| formula | space group | case | functional | remark | result | experiment |
|---|---|---|---|---|---|---|
| orthorhombic MnAuNiAl | Pmmm, No. 47 | cell parameters taken from MnRhNiAl | GGA-PBEsol | - | electronic density of states near the Fermi level (within about 0.2 eV) 0.620 states/eV per atom; Fermi velocity averaged over the Fermi surface 3.922 10⁵ m/s; spin polarization P close to the Fermi level -51.19 %; maximum atom-resolved spin moment 3.343 μB; MAE per atom (> 0 for easy axis) -0.033 meV per atom; Ku -0.420 MJ/m³ | - |
| cubic TiCo₄Cu | F4̄3m, No. 216 | cell parameters taken from TiCo₄Pt | r²SCAN | doubtful | electronic density of states near the Fermi level (within about 0.2 eV) 0.967 states/eV per atom; spin polarization P close to the Fermi level -50.67 %; Hill-averaged shear modulus GH 58.38 GPa; polycrystalline Young's modulus (Hill) 155.6 GPa; elastic constant C11 211.0 GPa; elastic constant C12 127.1 GPa | - |
| tetragonal Ir₈Ni | I4/mmm, No. 139 | +0.75% uniaxial strain parallel to [100] | HSE | - | V/N 13.7 Å³ per atom | - |
| Ti2WP2 | P4/mbm | - | HSE12s | - | V/N 13.8 Å³ per atom | - |
| monoclinic RhSnTe | P2₁/c, No. 14 | - | rMS-RPBEl | doubtful: the gap is so narrow that the bands may be inverted | average electron effective mass 0.35 m_0 | - |
| Ru6CoIr | Pm-3 | - | r²SCAN | - | mass density 12.94 g/cm^3; mean nearest-neighbour distance 2.441 Å; lattice parameter along the a axis 4.792 Å; mean Ir-site bond distance (CN = 12) 2.686 Å | - |
| monoclinic trilithium vanadate (Li₃VO₄) | C2/m, No. 12 | - | DD-RSH-CAM | - | calculated bandgap energy 2.98 eV | Li3VO4 (Pmn21): optical gap = 3.87 eV (single crystal, UV-visible transmission edge) |
| tetragonal MnFe₂Al₃ | P4/mmm, No. 123 | - | WC | - | calculated bandgap energy 0.00 eV | - |